formula; space group; system; theory; remark; result; measured
AlFeLa2O6; P4/mmm; 6 GPa; WC; doubtful; maximum spin magnetic moment on a single atom 2.187 μB; -
F4MnNa2; I4/mmm; -; r2SCAN+rVV10; -; maximum spin magnetic moment on a single atom 4.559 μB; -
Cu16Gd6Mg7; Fm-3m; -; PBE+U; -; maximum spin magnetic moment on a single atom 7.000 μB; -
CoCrO4Tl; Imma; -; PBE+U; -; maximum spin magnetic moment on a single atom 2.940 μB; -
Bi2FeO6Sc; R3; (0001) plane strained biaxially by +0.75%; HSE06; not the ground state; maximum spin magnetic moment on a single atom 3.987 μB; -
FeGaLa2O6; R-3; -; r2SCAN; -; maximum spin magnetic moment on a single atom 4.098 μB; -
NaLaRu2O6; P4/mmm; -; PBEsol; doubtful; maximum spin magnetic moment on a single atom 0.217 μB; -
spinel cadmium chromium selenide; -; +2% [111] uniaxial strain, lateral dimensions fixed; r2SCAN; -; maximum spin magnetic moment on a single atom 3.203 μB; -
chromium sulfur bromide (CrSBr); Pmmn; uniaxial strain ε = +1.6% along [001]; rev-vdW-DF2; -; "maximum spin magnetic moment on a single atom 2.885 μB; strain-induced change in total energy 0.226 meV per atom; σ_uniaxial (tensile > 0) 0.315 GPa"; unstrained CrSBr (orthorhombic FeOCl-type, Pmmn): ordered moment = 3.09 μB (for Cr, 1.8 K, neutron powder diffraction)
β-MnO2; P42/mnm; -; PBEsol; not the ground state; maximum spin magnetic moment on a single atom 2.667 μB; ordered moment = 2.34 μB (rutile, for Mn, neutron scattering)
manganese(II) selenide (MnSe); Pmc21; uniaxial strain ε = -2% along [100]; PBE; -; maximum spin magnetic moment on a single atom 4.419 μB; -
Mn2O5Sb2; P-3m1; 4.5 GPa; MS2; -; maximum spin magnetic moment on a single atom 4.474 μB; -
MgNi2O4; I41/amd; -; r2SCAN; -; maximum spin magnetic moment on a single atom 0.900 μB; -
ordered ReSe0.25Te1.75; P3m1; same cell size and shape as W4SeTe7; PBEsol; -; maximum spin magnetic moment on a single atom 0.136 μB; -
TlMnBO3; P63/mmc; -; PBE+U; -; maximum spin magnetic moment on a single atom 4.640 μB; -
CoO2Zn; P3m1; (0001) plane strained biaxially by +1.5%; TPSS; not the ground state; maximum spin magnetic moment on a single atom 2.562 μB; -
La2O6RuSc; P4/mmm; 6 GPa; PBE; doubtful; maximum spin magnetic moment on a single atom 0.572 μB; -
vanadium monoselenide (VSe); Cmcm; -; RPBE; -; maximum spin magnetic moment on a single atom 2.655 μB; -
NiO2RbTl; Cccm; -; PBE+U; -; maximum spin magnetic moment on a single atom 1.780 μB; -
CdCrGe; Pnma; -; PBE; -; maximum spin magnetic moment on a single atom 3.050 μB; -
CdCl4Ni; C2/m; +2.4% [010] uniaxial strain, lateral dimensions fixed; PBE0; -; maximum spin magnetic moment on a single atom 1.710 μB; -
ReMoSSe3; P3m1; -; LDA (VWN); doubtful; maximum spin magnetic moment on a single atom 0.000 μB; -
MnZn2Te3; Cm; -; PBE; -; maximum spin magnetic moment on a single atom 4.149 μB; -
Cs4S5V2; Cm; -; r2SCAN; -; maximum spin magnetic moment on a single atom 1.523 μB; -